bismuth orthoborate (BiBO3) in P2_1/c
functional: r2SCAN+rVV10
magnetic moment: 0.0 μB/atom

Hf6C in P-31m
functional: DFT (r2SCAN)
magnetic moment: 0.0 μB/atom

Ir7Sc4Ge6 in Im-3m
functional: DFT (r2SCAN)
magnetic moment: 0.0 μB/atom

Zn2CuSr3 in Pnma
functional: DFT (r2SCAN)
magnetic moment: 0.0 μB/atom

TaIBr4 in P-1
functional: HSEsol
magnetic moment: 0.0 μB/atom

D019 SnFe3
functional: r2SCAN+rVV10
magnetic moment: 2.0 μB/atom
measured: saturation moment per atom = 1.7 μB (single crystal, 2 K, SQUID magnetometry)

Mo3Se4 in R-3
functional: DFT (r2SCAN)
magnetic moment: 0.0 μB/atom

PrGeO in R-3m
functional: r2SCAN+rVV10
remark: 4f moments left out
magnetic moment: 0.0 μB/atom

NaSbTeO6 in P-31c
functional: DFT (r2SCAN)
magnetic moment: 0.0 μB/atom

Ga2Sc5Sb2 in Cmce
functional: DFT (r2SCAN)
remark: the magnetic order is undecided
magnetic moment: 0.1 μB/atom

Au2SrSb2 in P2_1/m
functional: r2SCAN+rVV10
magnetic moment: 0.0 μB/atom

K3V3O8 in P-3m1
functional: DFT (r2SCAN)
magnetic moment: 0.0 μB/atom

CuAu-I ordered In0.5Ga0.5As in P-4m2
functional: DFT (r2SCAN)
magnetic moment: 0.0 μB/atom

orpiment (diarsenic trisulfide)
functional: r2SCAN+rVV10
magnetic moment: 0.0 μB/atom

Ni3CoSi8 in Pm-3m
functional: DFT (r2SCAN)
magnetic moment: 0.0 μB/atom

delta-Al3Pd2
functional: vdW-DF-cx
magnetic moment: 0.0 μB/atom

Na2Er2B2TeO10 in P21/c
functional: DFT (r2SCAN)
remark: 4f moments left out
magnetic moment: 0.0 μB/atom

DyBrF2 in R-3m
functional: HSE06+D3
remark: 4f moments left out
magnetic moment: 0.0 μB/atom

Ta12K3O31 in Pm
functional: DFT (r2SCAN)
magnetic moment: 0.0 μB/atom

WFe2O6 in Pbcn
functional: r2SCAN+U
magnetic moment: 0.0 μB/atom

Ga6La4O15 in Ima2
functional: DFT (r2SCAN)
magnetic moment: 0.0 μB/atom

TaLiO2 in P6_3/mmc
functional: r2SCAN+rVV10
magnetic moment: 0.0 μB/atom

NiErSi3 in Cmmm
functional: DFT (r2SCAN)
remark: 4f moments left out
magnetic moment: 0.0 μB/atom

In2S3 in R-3m
functional: HSE06+D3
magnetic moment: 0.0 μB/atom